Calculations on tetragonal Cu2BrCl [P-4m2, no. 115] with PBE yield a volume of 22 A^3/atom.
When unstrained Ni3Sn2S2 (R-3m) is measured, the resistivity is 40 μΩ cm (polycrystal, 98% dense, 300 K, Linseis LSR3-800). With PBEsol, we obtain for shandite-type Ni3Sn2S2 (+1.5% (0001) biaxial strain, out-of-plane dimension fixed) a room-temperature resistivity of 52 micro-ohm cm.
With PBE, we obtain for cubic NaLi3 [Fm-3m, no. 225] a volume of 24 A^3/atom.
Calculations on C15 ScAl2 [Fd-3m, no. 227] with PBE (remark: without LO-TO splitting) yield a top zone-centre optical mode of 462 cm-1.
With PBEsol, we obtain for CaCN2 [R-3m] (at 6 GPa) a hole effective mass (harmonic mean over directions) of 0.762 m₀, an elastic constant C11 of 125.8 GPa, an elastic constant C12 of 61.99 GPa, an elastic constant C13 of 85.51 GPa and an elastic constant C33 of 263.8 GPa.
In experiments on SrCu2Si2 (I4/mmm), a = 4.2 Å. With PBEsol, we obtain for tetragonal SrCu2Si2 [I4/mmm, no. 139] a lattice constant a of 4.144 Å, a unit-cell parameter c of 9.831 Å, a density of 5.330 g cm⁻³ and a mean nearest-neighbour (NN) spacing of 2.564 Å.
Calculations on tetragonal NiCoSi2 [P4/mmm, no. 123] with PBEsol yield a θD^el of 395.1 K.
Experiment gives Nb0.4Mo0.6 (alloy, bcc, Im-3m) a Debye temperature of 429.4 K (calorimetric). Calculations on rhombohedral Nb2Mo3 [R-3m, no. 166] with PBEsol yield a basal-plane resistivity scaling figure of merit (ρ0λ) of 7.095 10⁻¹⁶ Ω m², a bulk resistivity × MFP, c direction of 7.387 10⁻¹⁶ Ω m², a Hill-averaged Poisson ratio of 0.324, a vL (polycrystal) of 6.143 km/s, a polycrystalline transverse sound velocity of 3.136 km/s and a θD^el of 414.1 K.
Calculations on fluorite-type CoSi2 [Fm-3m] (-3% uniaxial strain along [001], other dimensions held) with optB88-vdW yield a calculated energy band gap of 0.0 eV.
Calculations on SiSn [P-6m2] (-1.6% biaxial strain in the (0001) plane) with PBEsol yield a volume of 26 A^3/atom.
With LDA, we obtain for B2NP [Cm] (+1.5% uniaxial strain along [010], other dimensions held) an energy relative to the unstrained structure of 3.473 meV/atom and an applied uniaxial stress (σ > 0 for tension) of 7.839 GPa.
When CaF2 (Fm-3m) is measured, the band gap is 12.2 eV (fluorite, low temperature). Calculations on fluorite CaF2 with PBE+D3 yield a calculated energy band gap of 7.2 eV.